First-principles data

Crystal; Space group; System; Method; Remark; Result; expt.
Cd3Zn3Se2Te4; Pm; -; Stillinger-Weber (force field); -; elastic Debye temperature 225.0 K; -
AlCoPtTa; Pmma, #51; -; EAM (force field); -; elastic Debye temperature 270.2 K; -
Hg4Mg2S4SeTe; Cm, #8; -; PET-OMat-S (machine-learned potential); -; elastic Debye temperature 174.6 K; -
BPt2; Pnnm, #58; -; MACE-MPA-0 (machine-learned potential); -; elastic Debye temperature 248.0 K; -
AgCuNi4Pb2; Pmm2, #25; 1 + 1 superlattice; MACE-MPA-0 (machine-learned potential); -; elastic Debye temperature 217.2 K; -
MgSiZn; Pmmn, #59; 2 + 2 superlattice; GGA-PBEsol; -; elastic Debye temperature 385.9 K; -
AlCoNiTa; F-43m, #216; 1 + 1 superlattice; PET-OMat-S (machine-learned potential); -; elastic Debye temperature 276.0 K; -
C3Nb2W2; C2/m, #12; -; PET-MAD-S 1.6 (machine-learned potential); -; elastic Debye temperature 473.1 K; -
CoMo2Rh; Pmmn, #59; -; SevenNet-0 (machine-learned potential); -; elastic Debye temperature 230.2 K; -
BiCl2O4PbSbSn; Amm2, #38; 1 + 1 superlattice; MACE-MPA-0 (machine-learned potential); -; elastic Debye temperature 187.3 K; -
ordered WSi0.5Ge1.5; Amm2, #38; -; GGA-PBEsol; -; elastic Debye temperature 497.3 K; -
AlMo2Nb; P4/mmm, #123; -; GGA-PBEsol; -; elastic Debye temperature 397.2 K; -
Al4LaSc; F-43m, #216; 1 + 1 superlattice; GGA-PBEsol; -; "elastic Debye temperature 403.1 K; highest zone-centre vibration of the computed cell 381.6 cm⁻¹"; -
FeIrLa2Pd2Sb4; P4mm, #99; 1 + 1 superlattice; MACE-MPA-0 (machine-learned potential); -; elastic Debye temperature 191.4 K; -
Al2LaPd; Cmcm, #63; -; PET-MAD-S 1.6 (machine-learned potential); -; elastic Debye temperature 268.6 K; -
ordered Sc0.5In0.25Al0.25N; Pm, #6; -; GAM; -; elastic Debye temperature 526.2 K; -
ordered HfZr0.5Ti0.5N; Pm, #6; 1 + 1 superlattice; SevenNet-l3i5 (machine-learned potential); -; elastic Debye temperature 334.2 K; -
GeNb6Sb; Pm-3, #200; 1 + 1 superlattice; PET-OMat-S (machine-learned potential); -; elastic Debye temperature 318.7 K; -
Cl2LaPrS2; P4mm, #99; 1 + 1 superlattice; PET-OMat-S (machine-learned potential); -; elastic Debye temperature 292.3 K; -
Al2CrGa2Ti4W; P2/m, #10; 2 + 2 superlattice; PET-OMat-S (machine-learned potential); -; elastic Debye temperature 399.6 K; -
CrMoAs4; P-6m2; 1 + 1 superlattice; GGA-PBEsol; -; elastic Debye temperature 333.7 K; -
AlBi2Sr; P4/mmm, #123; -; GGA-PBEsol; -; elastic Debye temperature 179.7 K; -
ZrRu2Ge2; I4/mmm; -; GGA-PBEsol; -; elastic Debye temperature 334.7 K; -
HfO6SnZn2; R3, #146; 1 + 1 superlattice; SevenNet-0+D3(BJ) (machine-learned potential); -; elastic Debye temperature 449.7 K; -
ZrNbMo2Ge2; Pmn21; -; PET-MAD-S 1.6 (machine-learned potential); -; elastic Debye temperature 418.0 K; -
CuNiO2; Pmmm, #47; 1 + 1 superlattice; r2SCAN meta-GGA; -; elastic Debye temperature 394.2 K; -
ordered In0.5Ga0.5As; P3m1, #156; 2 + 2 superlattice; GFN1-xTB (tight binding); -; elastic Debye temperature 201.3 K; -
Ba2Cu2AsSb; Pmma; -; PET-OMat-S (machine-learned potential); -; elastic Debye temperature 247.2 K; -
GeNSr; P4/nmm, #129; -; HSE06 hybrid DFT; -; elastic Debye temperature 308.2 K; -
IrRhV2; Cmmm, #65; 1 + 1 superlattice; GGA-PBEsol; -; elastic Debye temperature 420.6 K; -
PdTeSe; P3m1; 1 + 1 superlattice; optB88-vdW; -; elastic Debye temperature 198.9 K; PdTeSe (alloy, CdI2-type 1T, Se/Te disordered, P-3m1): Debye temperature = 213 K (calorimetric, specific heat)
Co2FeIr4Mn; Pmmm, #47; 1 + 1 superlattice; r2SCAN+rVV10; doubtful; elastic Debye temperature 405.4 K; -